First-principles data

Crystal	Space group	Case	Theory	Remark	ω_max(Γ) [cm^-1]	lab value
CsRbLa2O4	P-6m2	+3% biaxial strain in the (0001) plane	PBEsol	without LO-TO splitting	399	-
GaInAsSb	P-4m2, No. 115	-	HSE06	without LO-TO splitting	243	-
Y2SbTe	P4/mmm	on the lattice of In2SbTe	PBEsol	without LO-TO splitting	188	-
Ca4N2HI	R-3m	-	r2SCAN	without LO-TO splitting	800	-
L21 GaMnFe2	-	-	HSE12s	not the ground state; doubtful; without LO-TO splitting	201	-
Sc2SiGeSe6	R3, No. 146	biaxially strained by -4.5% in the (0001) plane	MACE-MPA-0+D3(BJ) (machine-learned potential)	without LO-TO splitting	443	-
B20 RuGe	P213, No. 198	+2% [111] uniaxial strain, lateral dimensions fixed	PET-OMat-S (machine-learned potential)	without LO-TO splitting	282	-
NbBiPb2O6	P4/mmm, No. 123	-	PET-OMat-S (machine-learned potential)	without LO-TO splitting	675	-
TiMoRu3Ni3	P4mm	-	PET-OMat-S (machine-learned potential)	without LO-TO splitting	243	-
ZnPt5	Cmmm, No. 65	-	PBEsol	without LO-TO splitting	196	-
AgCu2SbSe4	I-42m	-	r2SCAN	without LO-TO splitting	216	-
CoCu3	R-3m, No. 166	-	PBEsol	without LO-TO splitting	281	-
rock-salt cesium bromide	-	-	PET-OMAD-S (machine-learned potential)	without LO-TO splitting	71	CsBr (Pm-3m): highest zone-centre phonon = 76.39 cm⁻¹ (measured phonon dispersion)
Al3RhIr2	Cmmm, No. 65	biaxially strained by -2% in the (001) plane	r2SCAN	without LO-TO splitting	367	-
ScInCs2S4	P-3m1, No. 164	fixed Rb2InScS4 cell	r2SCAN	without LO-TO splitting	353	-
ZnHg6S2Se5	R3m, No. 160	under +3.38% shear between [0001] and [1-100]	Stillinger-Weber (force field)	without LO-TO splitting	340	-